Simulation summary

Within DFT-r2SCAN, a neutral Al-on-In antisite in InAlN2 (I-42d) (32-atom cell) is found to have a mean outward shift of the defect site's first shell of neighbours of -0.194 Å and a largest shift of a host atom of 0.196 Å. Experiment gives undoped CoCl2 (R-3m) an optical gap of 3.35 eV (single crystal, charge-transfer absorption edge). Bi substituting for Co in CoCl2 (I-42d) (1 in 10) was studied in DFT-PBE, where its calculated widest gap near the Fermi level equals 0.740 eV and its calculated gap between filled and empty levels equals 0.000 eV. Within SCAN, the (1 0 0) surface plane of GeSc2Te4 (I-4m2) (d_slab = 8.9 Å) (remark: doubtful: it includes the strain energy of another functional's geometry) is found to have a surface energy of 0.31 J/m². The (1 1 0) surface plane of NiFeMn (I4mm) (d_slab = 6.9 Å) was studied in DFT-PBEsol, where its mean distance to the nearest neighbour equals 2.376 Å, its distance between the film's outermost nuclei equals 5.511 Å and its shortest distance between two atoms equals 2.314 Å.